* BeSnGe2P4 in I-4: DFT-r2SCAN (remark: without LO-TO splitting) top zone-centre optical mode 522 1/cm
* ferroelectric lithium niobate: DFT-HSE06 theoretical density 4.672 g/cc, mean NN distance 1.906 Å, cell parameter a 5.130 Å, lattice constant c 13.83 Å, d_min(Nb–any atom) 1.867 Å [measured: density = 4.64 g/cm³ (trigonal, X-ray density), a = 5.148, c = 13.848 Å (powder XRD)]
* hexagonal Ga₃PAs₂ in P6₃mc, hexagonal: PET-MAD-S 1.6 (machine-learned potential) orientation-averaged phonon thermal conductivity at 300 K 30.16 W/m·K, 300 K lattice thermal conductivity (LTC) transverse to the c axis 33.68 W/m·K, c-axis lattice thermal conductivity at 300 K 23.12 W/m·K, mean phonon thermal conductivity κph at 300 K, excluding phonon-isotope scattering 30.86 W/m·K
* trigonal RhCaO₆Cl in P312, trigonal: SevenNet-0 (machine-learned potential) (remark: without LO-TO splitting) top zone-centre optical mode 662 1/cm
* rhombohedral Y₂GeS in R3̄m, rhombohedral: PET-OMat-S (machine-learned potential) (remark: without LO-TO splitting) top zone-centre optical mode 234 1/cm
* rhombohedral SnCdPb₂S₄ in R3̄m, rhombohedral: BEEF-vdW direction-averaged hole mass mh (harmonic mean) 0.369 m₀
* trigonal Al₂In₂PAs₃ in P3m1, trigonal, +1.2% equibiaxial strain in (101̄0): PET-MAD-S 1.6 (machine-learned potential) (remark: without LO-TO splitting) top zone-centre optical mode 416 1/cm
* wurtzite-derived Zn₂PN₃, +2% biaxial strain parallel to (010), zero out-of-plane strain: DFT-r2SCAN min. optical phonon freq. at Γ (imag. as negative) 125.8 1/cm, mean clamped-ion dielectric constant 5.103, isotropically averaged refractive index n(λ → ∞) 2.259
* YAsS2 in Cm: DFT-r2SCAN min. optical phonon freq. at Γ (imag. as negative) 66.03 1/cm
* Ba2WO4 in I4/mmm: DFT-r2SCAN min. optical phonon freq. at Γ (imag. as negative) 92.37 1/cm
* Ca4N2HCl in R-3m: DFT-PBEsol static dielectric constant 15.0
* rhombohedral WPd₃Se₅ in R3, rhombohedral: DFT-PBEsol average volume per atom 18.3 Å³/atom
* rhombohedral magnesium cyanamide (MgCN₂) in R3̄m, rhombohedral, -2.4% strain applied along the [112̄0] axis: sX-LDA computed direct gap Eg,dir 5.195 eV
* rhombohedral MoWO₆ in R3m, rhombohedral: DFT-HSE06 average volume per atom 14.0 Å³/atom
* orthorhombic MoLaN₃ in Cmcm, orthorhombic: DFT-PBEsol (remark: without LO-TO splitting) top zone-centre optical mode 917 1/cm
* tetragonal WNb in P4/nmm, tetragonal: DFT-PBEsol average volume per atom 16.5 Å³/atom